AlBN2 (Pmc21) (at 4 GPa) was studied in PET-OMat-S (machine-learned potential), where its average volume per atom equals 8 Å³ per atom.

Within PET-OMat-S (machine-learned potential), Ta2Rh3Au (Pm) is found to have an average volume per atom of 16 Å³ per atom.

Within BEEF-vdW, Zn₃Mg₃S₄Se₂ (P4mm) is found to have an average volume per atom of 19 Å³ per atom.

SC16 gallium(III) arsenide was studied in PET-MAD-S 1.6 (machine-learned potential), where its average volume per atom equals 21 Å³ per atom. In the lab, GaAs (F-43m) shows a volume of 22.59 Å³/atom (diffraction).

Within vdW-DF-cx, NbLi₅O₅ (C2/m) is found to have an average volume per atom of 10 Å³ per atom.

Within DFT (r2SCAN), calcium pyrotantalate (Fd-3m) (-4.5% uniaxial strain along [111]) is found to have an average volume per atom of 13 Å³ per atom. As measured, unstrained Ca2Ta2O7 (Fd-3m) has a volume of 12.67 Å³/atom (diffraction).

TaTl₃S₄ (I-43m) was studied in DFT (r2SCAN), where its average volume per atom equals 29 Å³ per atom. In experiments on TaTl3S4 (I-43m), the volume is 28.20 Å³/atom (diffraction).

Within vdW-DF3-opt1, NbAg₃S₂TeSe (Cm) is found to have an average volume per atom of 28 Å³ per atom.

SbTeBr (P21/m) was studied in HSE06+D3(BJ), where its average volume per atom equals 32 Å³ per atom.

HgTe (F-43m) (at 8 GPa) was studied in PET-OMat-S (machine-learned potential), where its average volume per atom equals 32 Å³ per atom. Experiment gives HgTe (F-43m) at ambient pressure a volume of 33.85 Å³/atom (diffraction).

PbTiCa₂O₆ (Fm-3m) was studied in DFT (r2SCAN), where its average volume per atom equals 13 Å³ per atom.

Within AIREBO (force field), diamond (carbon) (-2.4% uniaxial strain along [111]) is found to have an average volume per atom of 5 Å³ per atom. When unstrained C (Fd-3m) is measured, the volume is 5.67 Å³/atom (313 K, diffraction).

Within DFT-PBEsol, Sb₄GaNAs₄ (I-4) is found to have an average volume per atom of 23 Å³ per atom.

Al₃PdZr₃Ge₂ (P-62m) was studied in PET-OMat-S (machine-learned potential), where its average volume per atom equals 18 Å³ per atom.

CuNiAl (P4mm) was studied in hybrid DFT (HSE06), where its average volume per atom equals 12 Å³ per atom.

Within DFT-PBEsol, PtMo₂Nb (P4/mmm) is found to have an average volume per atom of 16 Å³ per atom.

Cd₃MgSeTe₃ (R3m) was studied in hybrid DFT (HSE06), where its average volume per atom equals 33 Å³ per atom.

Within DFT-PBEsol, TaCo4Al5 (P4/mmm) is found to have an average volume per atom of 12 Å³ per atom.

Within DFT (r2SCAN), ZnSn₂MgTe₄ (C2/m) is found to have an average volume per atom of 29 Å³ per atom.

Co₂Ge₂Si (P-3m1) was studied in MACE-MPA-0 (machine-learned potential), where its average volume per atom equals 13 Å³ per atom.

SnPdAu₂ (I-4m2) was studied in DFT (LDA), where its average volume per atom equals 17 Å³ per atom.

Within DFT (r2SCAN), InZnMg (P-62m) is found to have an average volume per atom of 20 Å³ per atom.

Ag₃NO₃Se (R3c) was studied in PBE0+SOC, where its average volume per atom equals 16 Å³ per atom.

Within SevenNet-l3i5 (machine-learned potential), CsKO (P4/nmm) is found to have an average volume per atom of 29 Å³ per atom.